DFT results

HSE06 gives MgF2 (I4/m) a volume of 14 Å³ per atom. As measured, MgF2 (P42/mnm) has a volume of 10.73 Å³/atom (diffraction).
r2SCAN predicts that Zr3Pt4 (R-3) has a theoretical density of 13.75 g cm⁻³, an energy above the lowest-energy combination of other phases of 34 meV/atom, a cohesive energy of the solid of 6.84 eV atom⁻¹ and a DOS at the Fermi level of 0.49 per eV per atom.